Simulation summary

As measured, unstrained CuAl0.5Ga0.5O2 (alloy, R-3m) has a band gap of 2.84 eV (optical absorption). PBEsol gives Cu2GaAlO4 (copper gallium aluminum oxide) [P-3m1] (ε_biax = +2.4% in the (0001) plane) a calculated band gap of 1.26 eV.

PBE gives SnSi2O6 [C2] (+2.4% biaxial strain in the (010) plane) a longest distance from Si to its first shell of neighbours of 1.651 Å and a strain normal to the (010) plane of -0.559 %.

PET-MAD-S 1.6 (machine-learned potential) gives Cs2WF4Cl2 [P4/mmm] (remark: doubtful: it relaxed to a cell whose proportions differ from the given one's by over 8%) a volume of 22.7 Å³ per atom.

LDA predicts that Hg2SSe [Cm] (+2.4% biaxial strain in the (001) plane) has a volume of 26.8 Å³ per atom.

PBE+D3(BJ) gives Janus SnSSe [P3m1] (-1.5% biaxial strain in the (0001) plane) (remark: without LO-TO splitting) a top optical phonon of 317 cm⁻¹.

LAK predicts that Fe2CoNi intermetallic [P4/mmm] (under uniaxial strain of +0.5% in the [001] direction) has a density of states within about 0.2 eV of the Fermi level of 0.890 states/eV per atom, a mean Fermi velocity of 3.357 10⁵ m/s, a spin polarisation near the Fermi level of -70.66 % and a largest spin moment on one atom of 3.040 μB.

PBEsol gives K2CuNbO4 (potassium copper niobium oxide) [P-6m2] a density of states within about 0.2 eV of the Fermi level of 0.187 states/eV per atom.

PBE+D3(BJ) predicts that LiAgF2 [R-3m] (-3% uniaxial strain along [1-100], other dimensions held) has a calculated smallest direct gap of 3.013 eV.

MACE-MPA-0 (machine-learned potential) gives AgLaOS [P3m1] (remark: doubtful) an energy of formation of -1.84 eV per atom.

rev-vdW-DF2 gives PtTiS2Se2 [P-3m1] a lattice constant a of 3.584 Å, a lattice constant c of 10.96 Å, a density of 6.332 g/cm³ and a mean distance to the nearest neighbour of 2.486 Å.

PBEsol predicts that Ag2CuAl intermetallic [P4/mmm] has a lowest optical phonon at the zone centre (negative if imaginary) of 96.39 cm⁻¹.

PBE predicts that B1 TaC (remark: without LO-TO splitting) has a top optical phonon of 538 cm⁻¹.

r²SCAN gives MgHg2Zn2S5 (magnesium mercury zinc sulfide) [Imm2] a hole mass (harmonic mean over directions) of 0.378 m_e.

PBE gives YSc2InN4 (yttrium scandium indium nitride) [R3m] (ε_biax = -0.75% in the (0001) plane) a strain normal to the (0001) plane of 0.366 %.

Measurements on Hg2Nb2O7 (Fd-3m) find a band gap of 1.8 eV (n-type electrode). HSE06+D3(BJ)-ATM gives Hg2Nb2O7 [Fd-3m] (+1% biaxial strain in the (001) plane) a calculated band gap of 2.02 eV.

PBE predicts that Mn3Co3S8 (manganese cobalt sulfide) [R-3m] (ε_biax = +2.4% in the (0001) plane) has a volume of 16.0 Å³ per atom.

GW (G0W0 from PBE) gives scheelite WSrO4 [I41/a] a calculated smallest direct gap of 6.492 eV.

EAM (force field) predicts that W6Ag intermetallic [Fmmm] (ε_biax = +0.8% in the (100) plane) has a volume of 16.4 Å³ per atom.

PBE gives MnZnO2 (manganese zinc oxide) [P1] an energy of formation of -1.39 eV per atom.

PW91 gives AlN (aluminum nitride) [F-43m] (ε_biax = -2% in the (111) plane) a hole mass (harmonic mean over directions) of 0.682 m_e, an energy relative to the unstrained cell of 13.63 meV/atom and a mean in-plane stress, positive in tension of -10.47 GPa.

PBE predicts that CoAg2Cu intermetallic [Pmm2] (ε_biax = +3% in the (001) plane) has a net moment of 0.41 μB per atom.

PBEsol gives BAlN2 [P3m1] a density of 3.324 g/cm³, a mean distance to the nearest neighbour of 1.641 Å, a lattice constant a of 2.851 Å, a lattice constant c of 4.669 Å and a shortest distance from Al to another atom of 1.802 Å.

PBE predicts that Ge2STe [P4/mmm] has a density of 5.280 g/cm³, a mean distance to the nearest neighbour of 2.883 Å, a lattice constant a of 4.077 Å, a lattice constant c of 5.768 Å and a mean distance from the Ge site to its 6 nearest neighbours of 2.883 Å.

rev-vdW-DF2 predicts that AsI3 [R-3] (+1.6% uniaxial deformation along [1-100], cell otherwise fixed) has a mean electron mass of 0.49 electron masses.

PBEsol predicts that AuNiB [Pmn21] has a calculated band gap of 0.00 eV.

Experiment gives BN (hexagonal layered (hBN), P63/mmc) a size of the birefringence of 0.9 (single crystal, at 250 nm, optically negative, imaging spectroscopic ellipsometry). PBEsol gives w-BN [P63mc] (remark: doubtful) a birefringence (extraordinary less ordinary index) of 0.035.

Measurements on NiSi (Pnma) find a = 5.175, b = 3.332, c = 5.609 Å (diffraction, on the paper's own axes). Measurements on unstrained NiSi (orthorhombic, Pnma) find a density of 5.92 g/cm³ (theoretical density). PBE predicts that MnP-type NiSi [Pnma] (ε_biax = +1% in the (001) plane) has a lattice constant a of 5.243 Å, a lattice constant b of 3.391 Å, a lattice constant c of 5.567 Å, a density of 5.823 g/cm³, a mean distance to the nearest neighbour of 2.296 Å and a shortest distance from Si to its first shell of neighbours of 2.296 Å.

SCAN predicts that SiC [P3m1] has a density of states within about 0.2 eV of the Fermi level of 0.293 states/eV per atom.

PBE+D3(BJ) gives Zn2Ga2Se5 (zinc gallium selenide) [P-3m1] an energy of formation of -0.44 eV per atom.

EAM (force field) gives Mg3PdCo8 intermetallic [P-4m2] (remark: without LO-TO splitting) a top optical phonon of 348 cm⁻¹.

HSE06 gives ordered Si0.5Ge2.5N4 [Cc] (ε_biax = -0.8% in the (001) plane) a calculated smallest direct gap of 4.490 eV.

PBE+D3(BJ) predicts that SnCu2P2Cl2 [Fmm2] has a density of states within about 0.2 eV of the Fermi level of 0.332 states/eV per atom.